First-principles data

BEEF-vdW gives monoclinic Sr2AgPdNi4Au4 (C2, monoclinic) (remark: doubtful: it includes the strain energy of another functional's geometry) an enthalpy of mixing ΔH_mix from the P-6m2 end members Sr2AgPdAu8 and Sr2AgPdNi8 of 6.132 meV/atom.
AM05 predicts that the point defect Ta(Ca) (8-fold site) in monoclinic Ca3Ir2Si4 (C2/m, monoclinic) (1 out of 9) (remark: doubtful: it includes the strain energy of another functional's geometry) has a substitution energy of 1.8 eV.
r2SCAN+D3(BJ) predicts that monoclinic TaPt2SSe5 (Cm, monoclinic) has a density of electronic states g(E) within roughly 0.4 eV on either side of the Fermi level of 0.433 states/eV per atom.
r2SCAN+D3(BJ)-ATM gives Heusler ZrAu2In (Fm-3m, cubic) a density of electronic states g(E) within roughly 0.4 eV on either side of the Fermi level of 0.328 states/eV per atom.
r²SCAN gives Tl5Te3 (I4/mcm) a density of electronic states g(E) within roughly 0.4 eV on either side of the Fermi level of 0.396 states/eV per atom.
HSE06 gives hexagonal HfTiSi (P-62m, hexagonal) a computed band-gap energy of 0.0 eV.
PBEsol gives LaY2AlO6 (R3) an electron band mass of 0.76 mₑ.
LDA predicts that the trigonal RbMnVCl6(11-20) surface (P312, trigonal) (thickness t = 12.6 Å) (remark: doubtful: it includes the strain energy of another functional's geometry) has a γ_surf of 0.4 J m-2.
HISS gives the hexagonal ZrNi2Sn(11-20) surface (P63/mmc, hexagonal) (thickness t = 10.6 Å) a computed band-gap energy of 0.0 eV. When bulk ZrNi2Sn (Heusler, Fm-3m) is measured, the band gap is 0 eV (a metal, no gap).
HISS predicts that orthorhombic GaS (Pnnm, orthorhombic) has a computed direct gap Eg,dir of 3.206 eV. As measured, GaS (P63/mmc) has a smallest direct gap of 2.79 eV (powder, diffuse reflectance).
r²SCAN predicts that Cu substituting for Zn (3-fold site) in Ca3RhZn3 (P-1) (1 in 12) has a substitution energy of 0.7 eV.
PBEsol gives the point defect Ni(Co) in orthorhombic Y4CoCu3 (Pmm2, orthorhombic) (1 out of 4) a density of electronic states g(E) within roughly 0.4 eV on either side of the Fermi level of 0.805 states/eV per atom.
HSE06 predicts that the point defect V(Cd)^0 (site 3 of 3) in monoclinic MgCd3Zn2O6 (Pm, monoclinic) (24-site supercell) has a computed HOMO-LUMO gap of 1.128 eV, a net spin magnetic moment per cell of 2 μB and a maximum local spin moment of 0.670 μB.
optB88-vdW gives hexagonal ScAgGa (P-6m2, hexagonal) a density of electronic states g(E) within roughly 0.4 eV on either side of the Fermi level of 0.669 states/eV per atom.
r²SCAN predicts that the point defect Zn(Au) in tetragonal Au2In3Sb (P-4m2, tetragonal) (1 out of 8) has a cell length a of 4.700 Å, a lattice parameter c of 6.635 Å, an average nearest-neighbor distance at the 8-coordinate dopant site of 2.859 Å and a volume change per atom of -0.208 %.
HSE06 predicts that the (100) surface of Cu2SiTe3 (Imm2) (4.2 Å film) has a computed band-gap energy of 1.5 eV.
r²SCAN predicts that CoNiZnGe (F-43m) has a formation energy per atom of -0.1 eV per atom.
PBEsol gives monoclinic MgZnPbSnTe4 (P2/m, monoclinic) an atomic volume of 28 Å^3/atom.
HSE06 predicts that monoclinic MgHgZn2S4 (Cm, monoclinic) has an atomic volume of 22 Å^3/atom.
PBEsol gives moganite (SiO2) a formation energy per atom of -2.9 eV per atom. Experiment gives SiO2 (amorphous, glass) a formation enthalpy of -903.49 kJ/mol, or -3.1213 eV/atom.
WC predicts that a film, in (0001) orientation, of NiCu2Al2 (thickness: approx. 10 Å, indexing: ordered cell) has a density of electronic states g(E) within roughly 0.2 eV on either side of the Fermi level of 0.611 states/eV per atom.
rVV10 predicts that orthorhombic MoSe3 (Cmcm, orthorhombic) has an atomic volume of 25 Å^3/atom.
WC predicts that the hexagonal Ba3CrN3(0001) surface (P63/m, hexagonal) (thickness t = 13.5 Å) has a work function Φ of 1.2 eV.
LDA predicts that orthorhombic GaAl3AsSb3 (Amm2, orthorhombic) has a computed HOMO-LUMO gap of 0.025 eV.
HSE06 predicts that the point defect In(Y)^0 in cubic YIn7 (Fm-3m, cubic) (32-site supercell) has a density of electronic states g(E) within roughly 0.4 eV on either side of the Fermi level of 0.435 states/eV per atom.
HSE06 gives K2Sn3Te5 (C2/m) a cell length a of 16.82 Å, a b of 4.504 Å, a lattice parameter c of 11.94 Å, a crystal density of 4.686 g cm⁻³, a mean nearest-neighbor separation of 3.047 Å and a β (conventional cell) of 122.8 deg.
HSE06 predicts that the point defect Be(i)^0 in tetragonal BeCu2I4 (I-42m, tetragonal) (vs. pure elements, 35 atoms/cell) (remark: doubtful: it includes the strain energy of another functional's geometry) has an E_form of 2.2 eV.
r²SCAN predicts that triclinic CsRbAgAuSSe (P1, triclinic) has an electron band mass of 0.46 mₑ.
r2SCAN+D3(BJ) gives trigonal Mg3Y3AuAgCu (P3, trigonal) a density of electronic states g(E) within roughly 0.4 eV on either side of the Fermi level of 0.746 states/eV per atom.
BEEF-vdW predicts that the (100) surface of Ga2Al3Sb5 (I-4m2) (8.7 Å film) (remark: doubtful: it includes the strain energy of another functional's geometry) has a γ_surf of 0.6 J m-2.
rMS-RPBEl predicts that the tetragonal TaPd2Cu(110) surface (P4/mmm, tetragonal) (thickness t = 10.0 Å) (remark: doubtful: it includes the strain energy of another functional's geometry) has a γ_surf of 2.0 J m-2.
PBEsol gives the monoclinic La2FeCoCGe2(010) surface (Cm, monoclinic) (thickness t = 6.0 Å) a γ_surf of 1.7 J m-2.